Calculations on W₃AlC₂ (space group P6₃/mmc) with DFT (PBE) yield an elastic stiffness coefficient c33 of 378.1 GPa, an elastic stiffness coefficient c44 of 98.13 GPa, a VRH Poisson's ratio of 0.316, a longitudinal wave speed cL in a polycrystal of 5.312 km/s, a polycrystalline transverse sound velocity of 2.756 km/s and a ΘD (elastic) of 394.7 K.
With PET-MAD-S 1.6 (machine-learned potential), we obtain for α-silicon nitride (at 6 GPa) an average volume per atom of 10.2 Å³/atom. Measurements on Si3N4 (P31c) at ambient pressure find a volume of 10.49 Å³/atom (diffraction).